When WC-type NbN (P$\bar{6}$m2, #187) is calculated with LDA, the mean atomic volume is 10 Å³ per atom. When it is measured, the volume is 10.44 Å³/atom (diffraction). We ran PBEsol on ordered PbZr$_{0.5}$Ti$_{0.5}$O$_{3}$ (P4mm, #99) and found that its mean atomic volume is 14 Å³ per atom. We ran PBEsol on NiCdInZn (P4mm, #99) and found that its mean atomic volume is 16 Å³ per atom. When CsRbFe4As4 (Cmmm) (-3.6% biaxial strain in the (100) plane) is calculated with PBE, the mean atomic volume is 20 Å³ per atom. When TaVC2 (P3m1) is calculated with PBE, the mean atomic volume is 13 Å³ per atom. When Sr$_{2}$PdO$_{3}$ (Immm, #71) (+0.75% isotropic strain within the (100) plane) is calculated with PBE, the mean atomic volume is 16 Å³ per atom. Experimentally, unstrained Sr2PdO3 (Immm) has a volume of 15.10 Å³/atom (diffraction). We ran MACE-MPA-0 (machine-learned potential) on Hf$_{2}$Mo$_{2}$CN (Cmmm, #65) and found that its mean atomic volume is 14 Å³ per atom. When ordered Hg$_{0.5}$Cd$_{0.5}$S$_{0.75}$Se$_{0.25}$ (P3m1, #156) (-1.5% isotropic strain within the (11$\bar{2}$0) plane) is calculated with r2SCAN, the mean atomic volume is 26 Å³ per atom. When Zr2VN3 (Immm) is calculated with PBEsol, the mean atomic volume is 11 Å³ per atom. When PdFe$_{2}$ (P6$_{3}$/mmc, #194) is calculated with EAM (force field), the mean atomic volume is 13 Å³ per atom. When ordered Cs$_{0.5}$K$_{0.5}$YCdN$_{2}$ (I$\bar{4}$2m, #121) (-0.8% isotropic strain within the (001) plane) is calculated with PBEsol, the mean atomic volume is 23 Å³ per atom. We ran PBE on Fe$_{2}$Au$_{3}$ (I4/mmm, #139) and found that its mean atomic volume is 16 Å³ per atom.